Q: What does DFT-HSE06 give for interstitial O next to interstitial O in alpha-Al2O3 (R-3c) (in its lowest form at each charge) (remark: not checked against measurements)?
A: The (+2/+1) level relative to the valence band maximum is 0.97 eV, the pressure derivative of the (+2/+1) level position above the valence-band maximum is -18 meV/GPa and the rate of change with pressure of EC − ET for the (+2/+1) level is 69 meV/GPa.

Task: estimate the ωB97M-V/C-PCM//B3LYP-D4 result for the hydrolysis of the Ge–H bond in the germanium cluster model GeH(GeH3)F–H in aqueous solution (associative pathway in pure water, 3 extra explicit H2O) (remark: this method missed its lab check; the change with temperature is unreliable; ωB97M-V's barriers for Ge and SiGe are far above those from measured etch rates).
Answer: log₁₀(k_TST/s⁻¹) per bond (pure H₂O, 80 °C) -10.7 and log₁₀(k_TST/s⁻¹) per bond (pure H₂O, 160 °C) -8.0

Task: estimate the r²SCAN with HSE06 band edges result for an As dopant on a Ge site (As_Ge) in zinc-blende Ge0.5Si0.5 (remark: a further charge may be stable; this method missed its lab check).
Answer: most positive thermodynamically stable charge state 1 e and lowest value of q among the stable charge states 0.00 e

Q: What does ωB97M-V//r²SCAN+rVV10 give for the reaction O-H* + HfCp2Me2 → O-Hf(C5H5)2Me* + CH4 (HfCp2Me2 = bis(cyclopentadienyl)dimethylhafnium) at a full inhibitor layer of butylphosphonic acid (bound by BuPO3H2 + OH* → PC4H10O3* + H2O; 3.4 per nm²) on non-crystalline SiO2 with 4.1 surface OH groups per square nanometer (cell footprint 1.45 nm²) (remark: not checked against measurements; from a constrained structure, not a true saddle; one patch of a glass that a learned potential made; the slab has a lower form)?
A: The ΔE‡ relative to the separated reactants is 2.37 eV, the activation energy Ea referenced to the adsorbed state is 3.36 eV and the shift of the transition-state energy by the inhibitor, inhibited less uninhibited surface, each at its best site is 3.03 eV.

Task: estimate the rev-vdW-DF2 result for alpha-boron.
Answer: volume 7.2 Å³ per atom
Experimentally, it has a volume of 7.32 Å³/atom (diffraction).

Task: estimate the optB88-vdW//rev-vdW-DF2 result for *BHF → *BF + *H over Mo(111) (remark: the same calculation in rev-vdW-DF2 missed its lab check).
Answer: activation energy from the adsorbed reactant 0.20 eV

Q: What does transition-state theory on CCSD(T)//PBE0-D3(BJ) give for the gas-phase reaction BMe2(OtBu) → BMe2(OH) + Me2C=CH2 (remark: not checked against measurements)?
A: The log10 of the high-pressure-limit rate constant in s⁻¹ at 200 °C is -12.1, the log10 of the high-pressure-limit rate constant in s⁻¹ at 300 °C is -7.5 and the log10 of the high-pressure-limit rate constant in s⁻¹ at 400 °C is -4.3.

Task: estimate the ωB97M-V//PBE0-D3(BJ) result for the gas-phase reaction TaMe5 + HF → TaMe4F + CH4 (remark: not checked against measurements; the reactants first form a complex; the barrier from the reactants' complex may be much higher).
Answer: one-step enthalpic barrier at 298 K, measured from the isolated reactants -11.9 kJ mol⁻¹, one-step Gibbs activation energy at 298 K and 1 bar with respect to the free reactants 32 kJ mol⁻¹, one-step Gibbs activation energy at 500 K and 1 bar with respect to the free reactants 61 kJ mol⁻¹ and one-step Gibbs activation energy at 700 K and 1 bar with respect to the free reactants 90 kJ mol⁻¹

Q: What does ωB97M-V without VV10//ωB97X-D3(BJ) give for gaseous Ti(CH2SiMe3)Cl3 (name: trichloro(trimethylsilylmethyl)titanium)?
A: The dipole moment μ is 2.52 D.

Task: estimate the rev-vdW-DF2 result for the reaction TiCpCl2* + AlH(CH3)2Cl* → Ti(CH3)CpCl2* + AlH(CH3)Cl* on Al-terminated Al3Ti(110) (remark: this method missed its lab check; a much lower path may exist).
Answer: transition-state energy relative to the separately adsorbed reactants 2.00 eV

Q: What does HSE06 on r²SCAN geometries give for P63mc 4H-SiC with 2.08% Al occupancy of the Si sublattice (1.0×10²¹ cm⁻³) (periodic supercell, dopant charge state q = 0, h site next to 4 C, undoped r2SCAN cell parameters, site point group 3m, SOC not included) (remark: not checked against measurements)?
A: The calculated intrinsic band gap of the host material is 3.136 eV.

Task: estimate the DD-PBE0 result for self-trapped holes (a peroxide at charge +2) in amorphous In-Ga oxide (In:Ga = 1:2) (mean over sites at the top of the valence band) (remark: a learned potential made the glass; not checked against measurements, and a related check on crystals missed).
Answer: (+2/0) level's depth below the conduction band minimum 2.22 eV and (+2/0) level relative to the valence band maximum 1.73 eV

Q: What does DFT-r2SCAN give for an O atom (bonded to 4 In; 3.39 Å from the defect) at interstitial H (charge +1; as a hydroxyl; nearest metals In at 2.5 Å, Ga at 2.7 Å, In at 2.7 Å, In at 2.8 Å and In at 3.1 Å) in amorphous InGaZnO_x (In/Ga/Zn molar ratio 2/1/1) (remark: such values missed their lab check; a learned potential made the glass)?
A: The ¹⁷O quadrupolar coupling constant C_Q is 3.18 MHz and the EFG tensor asymmetry is 0.10.

Q: What does DFT-HSE06 give for Ru at a substitutional site (Ru_Ge) in germanium (Ge) (global-minimum configuration found for each charge state)?
A: The relaxation volume of the defect with charge -1, electron chemical potential at the VBM is -3.0 Å3, the relaxation volume for q = -1, EF at the CBM is -11.2 Å3, the (dE_f/dε_∥)_min over orientations, (001) biaxial strain, tension positive, q = -1, EF = E_VBM is -16 meV/%, the (dE_f/dε_∥)_max over orientations, (001) biaxial strain, tension positive, q = -1, EF = E_VBM is 35 meV/%, the strain sensitivity of the defect formation energy under [110] uniaxial tensile stress, signed minimum over orientations (q = -1, Fermi level at VBM) is -47 meV/% and the max. dE_f/dε over orientations (uniaxial stress ∥ [110], tensile ε > 0, q = -1, EF = E_VBM) is 31 meV/%.

Q: What does CCSD(T)//ωB97X-D3(BJ) give for the ionizing electron–Ru(CO)4 collision producing Ru(CO)3 + CO⁺ + 2e in the gas phase (remark: not checked against measurements)?
A: The thermodynamic threshold energy at 0 K is 15.67 eV.

Q: What does scalar-relativistic r²SCAN give for the Ne–Y pair (neutral atoms, isolated) (zero of energy at infinitely separated atoms, lowest electronic state obtained) (remark: not checked against measurements)?
A: The interaction potential at an internuclear distance of 3 Å is 0.073 eV and the interaction potential at an internuclear distance of 3.25 Å is 0.038 eV.

Q: What does rev-vdW-DF2//r²SCAN+rVV10 give for the reaction Zn(acnac)2* + 2 H* (on O) → Zn vacancy holding 2 H + Zn(acnac)2(g) (acnac = 4-iminopent-2-en-2-olate) at a top Zn atom (originally bonded to 3 O) on bare (10-10) surface of wurtzite ZnO (simulation cell with a 1.34 nm² cross-section parallel to the surface) (remark: not checked against measurements; a state may be metastable; crowded by its periodic images)?
A: The etch product desorption energy is 2.79 eV.

Task: estimate the r²SCAN + T-matrix and Boltzmann transport result for a B dopant on an In site (B_In) in indium(III) phosphide (InP) (neutral charge state) (remark: this method missed its lab check).
Answer: critical defect density nc for a 10% loss of lattice thermal conductivity (LTC) at 300 K 4.3e+18 per cm³ and critical defect density nc for a 50% loss of lattice thermal conductivity (LTC) at 300 K 5.7e+19 per cm³

Q: What does RPBE give for the Al-on-Ir point defect in the 52.2° asymmetric (3 -4 0)//(2 -11 10) Σ75 grain boundary of IrAl (CsCl structure) (5.95 antisites per square nanometer, most stable of the structures examined) (remark: not checked against measurements; a lower structure may exist)?
A: The ⟨E_seg⟩ per antisite atom (bulk IrAl substitutional reference, negative if bound) is -1.78 eV.

Task: estimate the DFT-r2SCAN result for interstitial O in amorphous InGaZnO4 of low density (4.75 g/cm³) (at a site where it rests at charge 0 as a peroxide ion, with O bonded to Ga at 1.91 Å, In at 2.21 Å, and O bonded to Zn at 2.06 Å, In at 2.22 Å) (remark: a learned potential made the glass; not checked against measurements, and a related check on crystals missed; one site in one model).
Answer: (0/-2) level relative to the valence band maximum 0.08 eV

Q: What does r²SCAN+rVV10 give for adsorbed BH3 on clean RuAl(110) (molecular adsorbate, areal density 1.00 nm⁻²) (remark: this method missed its lab check; partly dissociated, with a bond stretched by over 18%; counts from the monomer, though the vapour can be largely dimers)?
A: The energy of adsorption, negative when adsorption is favorable is -2.91 eV.

Q: What does DFT-r2SCAN give for a N–Cl defect pair (N_O–Cl_O) in monoclinic gallium(III) oxide (global-minimum configuration found for each charge state) (remark: the pair may not be bound; not checked against measurements)?
A: The lowest eigenvalue of the elastic dipole tensor in charge state +2, with the Fermi level at the VBM (positive for lattice expansion) is 10.3 eV, the middle of the three eigenvalues of the elastic dipole P, charge state q = +2, Fermi level pinned at the VBM, P > 0 for expansion is 18.3 eV and the highest principal component of the elastic dipole tensor, P_max (charge state +2, Fermi level at the valence band maximum, positive for expansion of the host) is 18.8 eV.

Q: What does rev-vdW-DF2 give for an ordered monolayer of the phosphonic acid C6H7O3P (R-PO(OH)2 → RPO3H* + ½ H2, R = phenyl) on bare Ta(110) surface (coverage 3.72 molecules nm⁻², 2 per surface cell)?
A: The average number of bonds to the surface is 3 per molecule and the average distance from the adsorbate's O to the surface Ta atoms it is bonded to is 2.25 Å.

Task: estimate the r²SCAN+rVV10 result for a N dopant on a Se site (N_Se) in α-germanium monoselenide.
Answer: Bader charge of the N atom in charge state 0 -1.50 e and Bader charge of the N atom in charge state -1 -1.56 e